Simulation summary

When CoPtSi4 (space group P4/mmm, #123) is calculated with DFT (PBEsol), the in-plane ρ_0 × λ (⊥ c) is 15.30 10⁻¹⁶ Ω m², the bulk resistivity × MFP, c direction is 19.21 10⁻¹⁶ Ω m², the ν (Hill average) is 0.366, the v_L (polycrystal) is 5.835 km s⁻¹, the transverse acoustic velocity v_T in polycrystalline form is 2.683 km s⁻¹ and the Debye temperature from elastic constants is 372.9 K.

We ran r2SCAN meta-GGA on LaPtCuGa (space group R3m, #160) and found that its in-plane ρ_0 × λ (⊥ c) is 11.03 10⁻¹⁶ Ω m² and its bulk resistivity × MFP, c direction is 26.08 10⁻¹⁶ Ω m².

We ran DFT (PBEsol) on Ag3Zn (space group I4/mmm, #139) and found that its in-plane ρ_0 × λ (⊥ c) is 8.235 10⁻¹⁶ Ω m² and its bulk resistivity × MFP, c direction is 8.055 10⁻¹⁶ Ω m².

When Sr2Al3Zn (space group R-3m) is calculated with DFT (PBEsol) (remark: doubtful), the in-plane ρ_0 × λ (⊥ c) is 11.34 10⁻¹⁶ Ω m².

We ran DFT (PBEsol) on CaPd2PSi (space group I4mm, #107) and found that its in-plane ρ_0 × λ (⊥ c) is 17.56 10⁻¹⁶ Ω m², its bulk resistivity × MFP, c direction is 10.79 10⁻¹⁶ Ω m², its ν (Hill average) is 0.333, its v_L (polycrystal) is 5.463 km s⁻¹, its transverse acoustic velocity v_T in polycrystalline form is 2.733 km s⁻¹ and its Debye temperature from elastic constants is 358.1 K.

We ran r2SCAN meta-GGA on ScZnIn2 (space group P4/mmm, #123) and found that its in-plane ρ_0 × λ (⊥ c) is 15.53 10⁻¹⁶ Ω m² and its bulk resistivity × MFP, c direction is 14.87 10⁻¹⁶ Ω m².

When HfZrMoPt (space group P4mm) is calculated with r2SCAN meta-GGA, the in-plane ρ_0 × λ (⊥ c) is 10.81 10⁻¹⁶ Ω m² and the bulk resistivity × MFP, c direction is 16.72 10⁻¹⁶ Ω m².

Measurements on Nb0.8Ta0.2 (alloy, Im-3m) find a Debye temperature of 257 K (calorimetric, low-temperature specific heat). We ran DFT (PBEsol) on TaNb4 (space group I4/mmm, #139) and found that its in-plane ρ_0 × λ (⊥ c) is 4.107 10⁻¹⁶ Ω m², its bulk resistivity × MFP, c direction is 4.631 10⁻¹⁶ Ω m², its ν (Hill average) is 0.406, its v_L (polycrystal) is 4.756 km s⁻¹, its transverse acoustic velocity v_T in polycrystalline form is 1.888 km s⁻¹ and its Debye temperature from elastic constants is 245.1 K.

When magnesium acetylide (MgC2) (space group P6/mmm, #191) (in the MgB2 lattice) is calculated with DFT (PBEsol), the in-plane ρ_0 × λ (⊥ c) is 3.934 10⁻¹⁶ Ω m² and the bulk resistivity × MFP, c direction is 15.68 10⁻¹⁶ Ω m².

We ran r2SCAN meta-GGA on NiAs-type TiAs (space group P63/mmc) and found that its in-plane ρ_0 × λ (⊥ c) is 17.84 10⁻¹⁶ Ω m² and its bulk resistivity × MFP, c direction is 9.020 10⁻¹⁶ Ω m².

When NbCu (space group P63/mmc, #194) is calculated with DFT (PBEsol), the in-plane ρ_0 × λ (⊥ c) is 22.26 10⁻¹⁶ Ω m² and the bulk resistivity × MFP, c direction is 24.97 10⁻¹⁶ Ω m².

We ran DFT (PBEsol) on LaHf3 (space group P-6m2, #187) and found that its in-plane ρ_0 × λ (⊥ c) is 13.13 10⁻¹⁶ Ω m² and its bulk resistivity × MFP, c direction is 21.12 10⁻¹⁶ Ω m².

When PdB3 (space group P-6m2, #187) is calculated with DFT (PBEsol), the in-plane ρ_0 × λ (⊥ c) is 11.78 10⁻¹⁶ Ω m² and the bulk resistivity × MFP, c direction is 5.770 10⁻¹⁶ Ω m².

We ran DFT (PBEsol) on PdInAgCu (space group P4mm) and found that its in-plane ρ_0 × λ (⊥ c) is 8.573 10⁻¹⁶ Ω m² and its bulk resistivity × MFP, c direction is 10.28 10⁻¹⁶ Ω m².

When HfAu (space group P4/mmm) is calculated with AM05, the in-plane ρ_0 × λ (⊥ c) is 5.486 10⁻¹⁶ Ω m² and the bulk resistivity × MFP, c direction is 8.581 10⁻¹⁶ Ω m².

When SrCa2Si (space group P4/mmm, #123) (in the SrCa2Ga lattice) is calculated with DFT (PBEsol), the in-plane ρ_0 × λ (⊥ c) is 18.94 10⁻¹⁶ Ω m² and the bulk resistivity × MFP, c direction is 16.46 10⁻¹⁶ Ω m².

When W2RuN (space group P-6m2, #187) is calculated with r2SCAN+rVV10, the in-plane ρ_0 × λ (⊥ c) is 10.55 10⁻¹⁶ Ω m² and the bulk resistivity × MFP, c direction is 11.81 10⁻¹⁶ Ω m².

When BaCa2LaCu (space group P4/mmm, #123) is calculated with DFT (PBEsol), the in-plane ρ_0 × λ (⊥ c) is 27.42 10⁻¹⁶ Ω m², the bulk resistivity × MFP, c direction is 18.52 10⁻¹⁶ Ω m², the ν (Hill average) is 0.266, the v_L (polycrystal) is 3.371 km s⁻¹, the transverse acoustic velocity v_T in polycrystalline form is 1.903 km s⁻¹ and the Debye temperature from elastic constants is 188.4 K.

When Sc2HfGa (space group P4/mmm, #123) is calculated with r2SCAN meta-GGA, the in-plane ρ_0 × λ (⊥ c) is 10.72 10⁻¹⁶ Ω m² and the bulk resistivity × MFP, c direction is 23.40 10⁻¹⁶ Ω m².

We ran DFT (PBEsol) on CoNi2InSb (space group P3m1, #156) and found that its in-plane ρ_0 × λ (⊥ c) is 7.414 10⁻¹⁶ Ω m², its bulk resistivity × MFP, c direction is 25.80 10⁻¹⁶ Ω m², its ν (Hill average) is 0.330, its v_L (polycrystal) is 4.936 km s⁻¹, its transverse acoustic velocity v_T in polycrystalline form is 2.487 km s⁻¹ and its Debye temperature from elastic constants is 336.1 K.

We ran r2SCAN meta-GGA on MgGa3 (space group I4/mmm, #139) and found that its in-plane ρ_0 × λ (⊥ c) is 7.493 10⁻¹⁶ Ω m² and its bulk resistivity × MFP, c direction is 7.588 10⁻¹⁶ Ω m².

We ran N12 on AuPd2Sn (space group P4/mmm) (on the lattice of AuAg2Sn) and found that its in-plane ρ_0 × λ (⊥ c) is 14.07 10⁻¹⁶ Ω m² and its bulk resistivity × MFP, c direction is 8.961 10⁻¹⁶ Ω m².

We ran vdW-DF2 on Sr3Zn (space group P4/mmm, #123) and found that its in-plane ρ_0 × λ (⊥ c) is 26.91 10⁻¹⁶ Ω m² and its bulk resistivity × MFP, c direction is 25.79 10⁻¹⁶ Ω m².

When Ba2AuCuP2 (space group P-6m2, #187) is calculated with DFT (PBEsol), the in-plane ρ_0 × λ (⊥ c) is 42.68 10⁻¹⁶ Ω m², the bulk resistivity × MFP, c direction is 115.0 10⁻¹⁶ Ω m², the ν (Hill average) is 0.275, the v_L (polycrystal) is 4.081 km s⁻¹, the transverse acoustic velocity v_T in polycrystalline form is 2.275 km s⁻¹ and the Debye temperature from elastic constants is 262.5 K.